Gd2Zr2O7 (Fd-3m): theory against experiment

### Poisson's ratio
| source | value | notes |
|---|---|---|
| lab | 0.274 | ultrasonic pulse-echo |
| lab | 0.276 | powder |
| r2SCAN | 0.27 | calculated |

### Curie-Weiss temperature
| source | value | notes |
|---|---|---|
| lab | -7.7 K | - |
| r2SCAN | -13 K | calculated |

### Lattice constant a
| source | value | notes |
|---|---|---|
| lab | 10.536 Å | 295 K, powder XRD |
| lab | 10.523 Å | pyrochlore |
| PBE+U | 10.64 Å | calculated |
| PBEsol | 10.51 Å | calculated |

### Shear modulus
| source | value | notes |
|---|---|---|
| lab | 80 GPa | powder |
| lab | 92 GPa | ultrasonic pulse-echo |
| r2SCAN | 95 GPa | calculated |

### Static dielectric constant
| source | value | notes |
|---|---|---|
| lab | 33 | pyrochlore |
| r²SCAN, with HSE06's ε∞ | 39.2 | calculated |
| r²SCAN and HSE06 | 39.2 | calculated |

### Young's modulus
| source | value | notes |
|---|---|---|
| lab | 205 GPa | powder |
| lab | 236 GPa | ultrasonic pulse-echo |
| r2SCAN | 242 GPa | calculated |